Simulation summary

Sr<sub>4</sub>V<sub>2</sub>O<sub>4</sub>(Se<sub>2</sub>O<sub>5</sub>)(SeO<sub>3</sub>)<sub>4</sub> (space group Fdd2, No. 43)
functional: PBE0
cell volume per atom: 15.5 Å³ per atom
experiment: volume = 14.90 Å³/atom (296 K, diffraction)